DFT results

At the PET-OMat-S (machine-learned potential) level, TaVIr2 (P4/mmm, no. 123) shows an elastic stiffness constant C44 of 134.8 GPa, a VRH Poisson's ratio of 0.300, a longitudinal wave speed c_L in a polycrystal of 4.970 km/s, a transverse acoustic velocity v_T in polycrystalline form of 2.654 km/s and a θ_D^el of 358.1 K.
According to PET-OMat-S (machine-learned potential), AlNb (P4/mmm, no. 123) (constrained to the AlMn lattice) has an elastic stiffness constant C44 of 215.4 GPa, a VRH Poisson's ratio of 0.356, a longitudinal wave speed c_L in a polycrystal of 8.090 km/s, a transverse acoustic velocity v_T in polycrystalline form of 3.826 km/s and a θ_D^el of 541.1 K.
According to PET-OMat-S (machine-learned potential), ScBiFe2O6 (R3, no. 146) has an elastic stiffness constant C44 of 45.35 GPa, a VRH Poisson's ratio of 0.315, a longitudinal wave speed c_L in a polycrystal of 5.825 km/s, a transverse acoustic velocity v_T in polycrystalline form of 3.029 km/s and a θ_D^el of 439.6 K.
According to PET-OMat-S (machine-learned potential), ScGaN2 (P4/mmm) (on the lattice of ScInN2) has an elastic stiffness constant C44 of 131.3 GPa.
At the MACE-MPA-0 (machine-learned potential) level, Mn6Zn2CSe (P4/mmm, no. 123) shows an elastic stiffness constant C44 of 10.12 GPa and a VRH Poisson's ratio of 0.335.
According to PET-OMAD-S (machine-learned potential), rutile titanium dioxide (P42/mnm, no. 136) has an elastic stiffness constant C44 of 116.1 GPa, a VRH Poisson's ratio of 0.325, a longitudinal wave speed c_L in a polycrystal of 8.820 km/s, a transverse acoustic velocity v_T in polycrystalline form of 4.496 km/s and a θ_D^el of 689.0 K. When TiO2 (P42/mnm) is measured, the C44 is 123.9 GPa (rutile, single crystal), the Poisson's ratio is 0.28 (rutile), the longitudinal speed of sound is 9.27 km/s (rutile, polycrystal), the transverse speed of sound is 5.138 km/s (rutile, single crystal, 298 K, Hill average from single-crystal constants, ultrasonic pulse) and the Debye temperature is 784.4 K (rutile, 298 K, from elastic constants, Hill average of single-crystal elastic constants, ultrasonic pulse).
According to PET-OMat-S (machine-learned potential), NbNiSi4 (R-3m, no. 166) has an elastic stiffness constant C44 of 86.47 GPa.
At the SevenNet-l3i5 (machine-learned potential) level, InNi3 (I4/mmm) shows an elastic stiffness constant C44 of 79.42 GPa, a VRH Poisson's ratio of 0.357, a longitudinal wave speed c_L in a polycrystal of 4.824 km/s, a transverse acoustic velocity v_T in polycrystalline form of 2.276 km/s and a θ_D^el of 324.3 K. When InNi3 (P63/mmc) is measured, the Debye temperature is 297 K (single crystal, calorimetric, low-temperature specific heat).
According to SevenNet-0 (machine-learned potential), Sc2LuAlO6 (P-6m2, no. 187) has an elastic stiffness constant C44 of 78.40 GPa, a VRH Poisson's ratio of 0.321, a longitudinal wave speed c_L in a polycrystal of 6.950 km/s, a transverse acoustic velocity v_T in polycrystalline form of 3.571 km/s and a θ_D^el of 518.2 K.
At the PET-OMat-S (machine-learned potential) level, YInN2 (P4/mmm, no. 123) shows an elastic stiffness constant C44 of 98.87 GPa.
According to PET-OMat-S (machine-learned potential), PbGe15 (P3m1) has an elastic stiffness constant C44 of 29.80 GPa, a VRH Poisson's ratio of 0.225, a longitudinal wave speed c_L in a polycrystal of 4.216 km/s, a transverse acoustic velocity v_T in polycrystalline form of 2.512 km/s and a θ_D^el of 282.8 K.
According to MACE-MPA-0 (machine-learned potential), Mg3Zn2CdSe6 (P31m) has an elastic stiffness constant C44 of 16.22 GPa, a VRH Poisson's ratio of 0.325, a longitudinal wave speed c_L in a polycrystal of 4.185 km/s, a transverse acoustic velocity v_T in polycrystalline form of 2.130 km/s and a θ_D^el of 238.3 K.
According to DFT-PBEsol, PbSi11 (P3m1, no. 156) has an elastic stiffness constant C44 of 37.05 GPa.
At the DFT-PBEsol level, molybdenum (Im-3m, no. 229) shows an elastic stiffness constant C44 of 106.0 GPa, a VRH Poisson's ratio of 0.306, a longitudinal wave speed c_L in a polycrystal of 6.561 km/s, a transverse acoustic velocity v_T in polycrystalline form of 3.469 km/s and a θ_D^el of 464.4 K. In the lab, it shows a C44 of 110 GPa (single crystal, 293 K, ultrasonic), a Poisson's ratio of 0.3 (bcc, polycrystal, from sound speeds), a longitudinal speed of sound of 6.3 km/s, a transverse speed of sound of 3350 m/s (bcc) and a Debye temperature of 460 K (bcc).
At the MACE-MPA-0 (machine-learned potential) level, ZrTiH4 (C2/m, no. 12) (remark: doubtful) shows an elastic stiffness constant C44 of 46.31 GPa, a VRH Poisson's ratio of 0.346, a longitudinal wave speed c_L in a polycrystal of 6.637 km/s, a transverse acoustic velocity v_T in polycrystalline form of 3.224 km/s and a θ_D^el of 531.7 K.
According to DFT-PBEsol, In2GaAs3 (P3m1, no. 156) (constrained to the In2GaP3 lattice) has an elastic stiffness constant C44 of 24.19 GPa, a VRH Poisson's ratio of 0.361, a longitudinal wave speed c_L in a polycrystal of 4.662 km/s, a transverse acoustic velocity v_T in polycrystalline form of 2.174 km/s and a θ_D^el of 254.0 K.
At the DFT-PBEsol level, InGaSb2 (P3m1, no. 156) (remark: doubtful) shows an elastic stiffness constant C44 of 19.58 GPa, a VRH Poisson's ratio of 0.277, a Vickers hardness (empirical model) of 3.631 GPa, a longitudinal wave speed c_L in a polycrystal of 3.720 km/s, a transverse acoustic velocity v_T in polycrystalline form of 2.067 km/s and a θ_D^el of 216.9 K.
At the DFT-PBE level, CuGaAl (F-43m, no. 216) shows an elastic stiffness constant C44 of 51.08 GPa, a VRH Poisson's ratio of 0.297, a longitudinal wave speed c_L in a polycrystal of 5.069 km/s, a transverse acoustic velocity v_T in polycrystalline form of 2.723 km/s and a θ_D^el of 357.1 K.
According to SevenNet-l3i5 (machine-learned potential), HfMoN2 (P-3m1, no. 164) has an elastic stiffness constant C44 of 91.16 GPa, a VRH Poisson's ratio of 0.372, a longitudinal wave speed c_L in a polycrystal of 6.553 km/s, a transverse acoustic velocity v_T in polycrystalline form of 2.957 km/s and a θ_D^el of 443.2 K.
According to PET-OMat-S (machine-learned potential), barium iron tantalate (P4/mmm, no. 123) (remark: not the ground state) has an elastic stiffness constant C44 of 96.47 GPa, a VRH Poisson's ratio of 0.235, a longitudinal wave speed c_L in a polycrystal of 6.033 km/s, a transverse acoustic velocity v_T in polycrystalline form of 3.551 km/s and a θ_D^el of 487.4 K.
At the rigid-ion Morse (force field) level, Ca2ZrTiO6 (P4/mmm, no. 123) shows an elastic stiffness constant C44 of 79.65 GPa.
At the MACE-MPA-0 (machine-learned potential) level, Co2PtSi6 (P-3m1, no. 164) shows an elastic stiffness constant C44 of 47.87 GPa.
At the Stillinger-Weber (force field) level, Zn5S3Se2 (I-4m2, no. 119) shows an elastic stiffness constant C44 of 29.81 GPa, a VRH Poisson's ratio of 0.342, a longitudinal wave speed c_L in a polycrystal of 5.032 km/s, a transverse acoustic velocity v_T in polycrystalline form of 2.466 km/s and a θ_D^el of 298.7 K.
According to PET-OMat-S (machine-learned potential), Sn2GeSeTe2 (P3m1, no. 156) has an elastic stiffness constant C44 of 18.91 GPa, a VRH Poisson's ratio of 0.266, a longitudinal wave speed c_L in a polycrystal of 2.910 km/s, a transverse acoustic velocity v_T in polycrystalline form of 1.642 km/s and a θ_D^el of 174.9 K.
At the MACE-MPA-0 (machine-learned potential) level, Zn5S3SeTe (R3m, no. 160) shows an elastic stiffness constant C44 of 20.10 GPa, a VRH Poisson's ratio of 0.313, a longitudinal wave speed c_L in a polycrystal of 4.401 km/s, a transverse acoustic velocity v_T in polycrystalline form of 2.295 km/s and a θ_D^el of 270.2 K.
At the revPBE+D3(BJ) level, rock-salt magnesium oxide shows an elastic stiffness constant C44 of 146.8 GPa. In experiments on it, the C44 is 156.1 GPa.
At the PET-OMat-S (machine-learned potential) level, Fe2CoNi5 (P4/mmm, no. 123) shows an elastic stiffness constant C44 of 132.5 GPa.
At the PET-MAD-S 1.6 (machine-learned potential) level, MgHgS2 (R3m) shows an elastic stiffness constant C44 of 14.91 GPa.
According to MACE-MPA-0+D3(BJ) (machine-learned potential), Mg2SnSiO6 (R3) has an elastic stiffness constant C44 of 75.94 GPa, a VRH Poisson's ratio of 0.264, a longitudinal wave speed c_L in a polycrystal of 7.786 km/s, a transverse acoustic velocity v_T in polycrystalline form of 4.408 km/s and a θ_D^el of 674.9 K.
According to DFT-PBEsol, cuprite cuprous oxide has an elastic stiffness constant C44 of 4.69 GPa, a VRH Poisson's ratio of 0.479 and a longitudinal wave speed c_L in a polycrystal of 4.686 km/s. In experiments on it, the C44 is 12.1 GPa (pulse-echo), the Poisson's ratio is 0.453 (Cu2O type, 293 K, Hill average from single-crystal elastic constants, ultrasonic pulse) and the longitudinal speed of sound is 4.5 km/s (single crystal).
According to PET-OMat-S (machine-learned potential), TaWO4 (P-421m, no. 113) (remark: doubtful: it relaxed to a cell whose proportions differ from the given one's by over 8%) has an elastic stiffness constant C44 of 62.70 GPa.
According to PET-MAD-S 1.6 (machine-learned potential), In4AlN5 (R3m, no. 160) has an elastic stiffness constant C44 of 50.13 GPa.